[r2SCAN] GdRuSb2 in P4/nmm: largest atomic moment = 7.07 μB, magnetisation = 0.00 T, size of the spin polarisation at Fermi level = 0.00 %, lead of parallel spins over the best other order = -5 meV per magnetic atom
[HSE06] LiMnVF6 in P42nm (remark: the magnetic order is undecided): largest atomic moment = 4.25 μB, magnetisation = 0.33 T, lead of parallel spins over the best other order = -5 meV per magnetic atom
[r2SCAN+U] NaGdCu2F8 in I422 (remark: the magnetic order is undecided): largest atomic moment = 6.87 μB, magnetisation = 0.39 T, lead of parallel spins over the best other order = -2 meV per magnetic atom
[r2SCAN] GdIrGa5 in P4/mmm: largest atomic moment = 7.08 μB, magnetisation = 0.00 T, size of the spin polarisation at Fermi level = 0.00 %, lead of parallel spins over the best other order = -24 meV per magnetic atom
[r2SCAN+U] Cs2NaFeF6 in Fm-3m: largest atomic moment = 4.10 μB, magnetisation = 0.00 T, lead of parallel spins over the best other order = -1 meV per magnetic atom
[r2SCAN] Ba4ZrRu3O12 in R-3m (remark: the magnetic order is undecided): largest atomic moment = 1.11 μB, magnetisation = 0.00 T
[r2SCAN] Ca4ZnFe3Si8O24 in P2: largest atomic moment = 3.43 μB, magnetisation = 0.00 T, lead of parallel spins over the best other order = -1 meV per magnetic atom
[r2SCANh] Li2FeSiO4 in Pmn21: largest atomic moment = 3.31 μB, magnetisation = 0.00 T, lead of parallel spins over the best other order = -6 meV per magnetic atom
[r2SCAN] Dy5Mg2 in I4/mmm (remark: 4f moments left out; the magnetic order is undecided): largest atomic moment = 0.12 μB, magnetisation = 0.00 T, size of the spin polarisation at Fermi level = 0.00 %, lead of parallel spins over the best other order = -2 meV per magnetic atom
[r2SCAN+U] V6O13 in Cm (remark: the magnetic order is undecided): largest atomic moment = 0.94 μB, magnetisation = 0.21 T, size of the spin polarisation at Fermi level = 100 %, lead of parallel spins over the best other order = 1 meV per magnetic atom
[r2SCAN+U] Li5VSi2O8 in P21 (remark: the magnetic order is undecided): largest atomic moment = 1.46 μB, magnetisation = 0.14 T, lead of parallel spins over the best other order = 0.0 meV per magnetic atom
[r2SCAN] W3MnB4 in Pmm2: largest atomic moment = 2.52 μB, magnetisation = 0.39 T, size of the spin polarisation at Fermi level = 10 %, lead of parallel spins over the best other order = 7 meV per magnetic atom
[r2SCAN] FeCo4Ga in C2/m: largest atomic moment = 3.01 μB, magnetisation = 1.68 T, size of the spin polarisation at Fermi level = 57 %, lead of parallel spins over the best other order = 51 meV per magnetic atom
[r2SCAN] YNiO3 in Pnma: largest atomic moment = 0.94 μB, magnetisation = 0.22 T, size of the spin polarisation at Fermi level = 100 %, lead of parallel spins over the best other order = 43 meV per magnetic atom; vs experiment: YNiO3 (monoclinic distorted perovskite, insulating state, P21/c): ordered moment = 1.4 μB (powder, for Ni)
[r2SCAN] Ti5Ga3B in P63/mcm: largest atomic moment = 0.61 μB, magnetisation = 0.00 T, size of the spin polarisation at Fermi level = 0.00 %, lead of parallel spins over the best other order = -11 meV per magnetic atom
[r2SCAN] cubic Laves phase ZrFe2: largest atomic moment = 2.51 μB, magnetisation = 0.93 T, size of the spin polarisation at Fermi level = 11 %, lead of parallel spins over the best other order = 151 meV per magnetic atom; vs experiment: ordered moment = 2.11 μB (for Fe, leaving out a diffuse negative magnetisation, at 4.2 K, by polarised neutron diffraction, on a single crystal), saturation moment per atom = 1.07 μB (C15, 4.2 K)
[r2SCAN+rVV10] Ra2MnS3 in Pnma: largest atomic moment = 4.12 μB, magnetisation = 0.00 T, lead of parallel spins over the best other order = -40 meV per magnetic atom
[r2SCAN] VF2 in P42/mnm: largest atomic moment = 2.26 μB, magnetisation = 0.00 T, lead of parallel spins over the best other order = -8 meV per magnetic atom
[r2SCAN+rVV10] Ti2TaCo in P4/mmm: largest atomic moment = 1.31 μB, magnetisation = 0.14 T, size of the spin polarisation at Fermi level = 10 %, lead of parallel spins over the best other order = 13 meV per magnetic atom
[r2SCAN] Y6C2N in C2/m: largest atomic moment = 0.04 μB, magnetisation = 0.05 T, size of the spin polarisation at Fermi level = 8 %
[r2SCAN] kagome CoSn: largest atomic moment = 1.11 μB, magnetisation = 0.00 T, size of the spin polarisation at Fermi level = 0.00 %, lead of parallel spins over the best other order = -27 meV per magnetic atom
[r2SCAN] Mn2CoGa in Imm2 (remark: the magnetic order is undecided): largest atomic moment = 3.53 μB, magnetisation = 0.00 T, size of the spin polarisation at Fermi level = 0.00 %, lead of parallel spins over the best other order = -98 meV per magnetic atom; vs experiment: Mn2CoGa (F-43m): saturation moment per atom = 0.5125 μB (polycrystal, 5 K, SQUID VSM magnetisation)
[r2SCAN+U] Fe2O(SO4)2 in Cmce: largest atomic moment = 3.71 μB, magnetisation = 0.00 T, lead of parallel spins over the best other order = -197 meV per magnetic atom
[r2SCAN] ZrFe6Ge4 in R-3m: largest atomic moment = 2.72 μB, magnetisation = 0.00 T, size of the spin polarisation at Fermi level = 0.00 %, lead of parallel spins over the best other order = -14 meV per magnetic atom